Computed values

formula	space group	functional	volume [Å³/atom]	measured
K2NiF4-type Ca2SiO4	-	LAK	10.7	Ca2SiO4 (P21/c): volume 12.24 Å³/atom (diffraction)
Bi4P2Se3	P-3m1	r2SCAN+D3(BJ)	27.0	-